Computed values

LiO3V [R3c, No. 161]; DFT (r2SCAN); density 3.73 g/cm³; energy above competing phases 26 meV/atom; cohesive energy 5.46 eV/atom [observed: LiO3V (C2/c): density = 3.005 g/cm³ (single crystal, Archimedes)]
ordered Cd0.75Zn0.25Te [I-42m, No. 121]; r2SCAN+rVV10; density 5.77 g/cm³; energy above competing phases 4 meV/atom; cohesive energy 2.48 eV/atom
AlB2-type B2Ti, (10-11) slab; DFT (r2SCAN); surface energy 3.2 J/m²
Al6Sr5 [C2/m, No. 12], (100) slab; DFT (r2SCAN) (remark: perhaps lowered by a distortion); surface energy 0.4 J/m²
Ge2O7Sr2Zn [P-42_1m, No. 113]; an optimally tuned hybrid with spin-orbit coupling; theoretical band gap 6.3 eV [observed: band gap = 4.31 eV (powder, 295 K, diffuse reflectance)]
Al5Cu [Cmcm, No. 63], spin-orbit: if heavy; anisotropic Eliashberg theory in r2SCAN; superconducting temperature by anisotropic Eliashberg theory in r2SCAN, with any correction for spin-orbit coupling 0.2 K
AlO3Sc [R3c, No. 161]; DFT (r2SCAN); density 4.09 g/cm³; energy above competing phases 55 meV/atom; cohesive energy 6.75 eV/atom [observed: AlO3Sc (perovskite, Pnma): density = 4.28 g/cm³]
CaFe2O4-type Al2MgO4; r2SCAN0; electronic permittivity 2.95; lowest optical vibration at Γ 120 cm⁻¹; highest vibration at Γ, with the longitudinal shift 931 cm⁻¹ [observed: Al2MgO4 (Fd-3m): electronic permittivity = 2.95 (square of refractive index, labelled sodium D line)]
LiAlTe2 [I-42d]; Boltzmann equation in r2SCAN+rVV10; share of the lattice thermal conductivity that is tunnelling between modes at 300 K by the Boltzmann equation in r2SCAN 1.51 %; ratio of the best direction's lattice thermal conductivity to the worst's at 300 K by the Boltzmann equation in r2SCAN 1.35; lattice thermal conductivity in its worst direction at 300 K by the Boltzmann equation in r2SCAN 5.65 W/(m K); mean width of the phonons, as a share of their frequency, at 300 K by the Boltzmann equation in r2SCAN 1.03 %; mean lattice thermal conductivity in r2SCAN with dispersion forces at 300 K 6.3 W/(m K)
Na3O4V [Pmn2_1, No. 31]; r2SCANh; volume 15 Å³ per atom
Ni2GaAl2 [P-3m1], (11-20) surface, no spin; DFT (PBEsol); surface energy 1.8 J/m²
LuO6SbSn [P312, No. 149], temperature: 300, grain: 20, mass of: Sn, mass: 69.7; Boltzmann equation in r2SCAN, with Sn's mass set to 69.7; mean lattice thermal conductivity at 300 K by the Boltzmann equation in r2SCAN, with one element's mass changed 13.76 W/(m K); lattice thermal conductivity in its best direction at 300 K by the Boltzmann equation in r2SCAN, with one element's mass changed 14.56 W/(m K); lattice thermal conductivity in its worst direction at 300 K by the Boltzmann equation in r2SCAN, with one element's mass changed 12.18 W/(m K); ratio of the best direction's lattice thermal conductivity to the worst's at 300 K by the Boltzmann equation in r2SCAN, with one element's mass changed 1.20; mean lattice thermal conductivity with one isotope of each element at 300 K by the Boltzmann equation in r2SCAN, with one element's mass changed 13.84 W/(m K); mean width of the phonons, as a share of their frequency, at 300 K by the Boltzmann equation in r2SCAN, with one element's mass changed 0.86 %
ordered MgTe0.8S0.2 [I-4m2, No. 119]; AMSET without the carriers' screening of phonons (r2SCAN's bands fitted to HSE06's, with spin-orbit coupling); mobility of electrons at 600 K by AMSET 45 cm²/(V s); peak power factor with electrons at 600 K by AMSET 2.3 μW/(cm K²); Seebeck coefficient with 10¹⁹ electrons per cm³ at 600 K by AMSET -207 μV/K; peak figure of merit with electrons at 600 K for an assumed lattice 0.13; mobility of electrons at 600 K by AMSET along the second-best axis 47 cm²/(V s); rate at which polar phonons scatter electrons in the pure crystal at 600 K 125.9 per ps
BeRh2Ti [Fm-3m, No. 225]; DFT (r2SCAN); bulk modulus 222 GPa
AsIrS [Pca2_1, No. 29]; DFT (r2SCAN); energy of formation -0.7 eV per atom
ZnTa2O6 [P42/mnm]; r2SCAN+rVV10; bulk modulus 213 GPa